HSE run on B1 barium selenide, +2.4% (001) biaxial strain finished: calculated band gap = 2.94 eV [experiment: unstrained BaSe (NaCl type, Fm-3m): band gap = 3.42 eV (single crystal, 2 K, indirect, X conduction band to Gamma valence band)]
r²SCAN+rVV10 run on MgIn2H8 (P-3m1, no. 164) finished: calculated band gap = 3.50 eV
GGA-PBEsol run on AlBN2 (Pmc21), +2% uniaxial strain along [100] finished: calculated band gap = 4.18 eV
PW91 run on HfTa3Si4 (Pmma) finished: calculated band gap = 0.00 eV
r²SCAN run on Ge3Si (P-6m2) finished: calculated band gap = 0.50 eV
HSE06@PBE run on Mg2HfZrO6 (I4/m) finished: calculated band gap = 3.65 eV
GW (G₀W₀@PBE) run on Ba2SrO3 (P-3m1, no. 164), at 2 GPa finished: calculated band gap = 3.73 eV
r²SCAN+rVV10 run on MoHfTe4 (P-6m2, no. 187), at the lattice parameters of MoReTe4 finished: calculated band gap = 0.00 eV
RPBE run on β-nickel(II) sulfide, +2% (0001) biaxial strain, out-of-plane dimension fixed finished: calculated band gap = 0.00 eV [experiment: unstrained NiS (hexagonal NiAs-type, low-temperature phase, P63/mmc): band gap = 0.15 eV (single crystal, optical reflectivity)]
PBE0 run on gamma-indium sulfide finished: calculated band gap = 2.01 eV [experiment: In2S3 (γ, P-3m1): optical gap = 1.44 eV (300 K, Sb-doped, absorption)]
GLLB-SC run on Cd5S4Se (Cm), +3% biaxial strain in the (010) plane, other dimensions held finished: calculated band gap = 1.72 eV
GGA-PBE run on Li2TaNbO6 (R-3, no. 148), -2% (10-10) biaxial strain finished: calculated band gap = 2.85 eV
HSE run on Ba2LaPaO6 (Fm-3m, no. 225) finished: calculated band gap = 4.94 eV
HSE06@PBE run on NaLiAs2F12 (R-3m, no. 166), at 3 GPa finished: calculated band gap = 7.44 eV
GGA-PBEsol run on RhPt (R-3m, no. 166), +3.6% shear deformation between [1-100] and [11-20] finished: calculated band gap = 0.00 eV
r²SCAN+D3(BJ)-ATM run on α-tin monoxide (remark: doubtful: the gap is so narrow that the bands may be crossed or inverted) finished: calculated band gap = 0.13 eV [experiment: band gap = 0.7 eV (indirect, approximate)]